Computed values

Experimentally, ZnF2 (P42/mnm) has a volume of 11.56 Å³/atom (diffraction). rutile ZnF₂ in No. 136 was studied in PET-MAD-S 1.6 (machine-learned potential), where its atomic volume equals 12 Å3/atom.

Within DFT (PBEsol), SrCd₂Sb₂ in No. 164 is found to have a C44 of 11.80 GPa, a Poisson's ratio (Voigt–Reuss–Hill average) of 0.312, a vL (polycrystal) of 3.277 km s⁻¹, a polycrystalline shear wave velocity of 1.711 km s⁻¹ and an elastic Debye temperature θD of 184.0 K.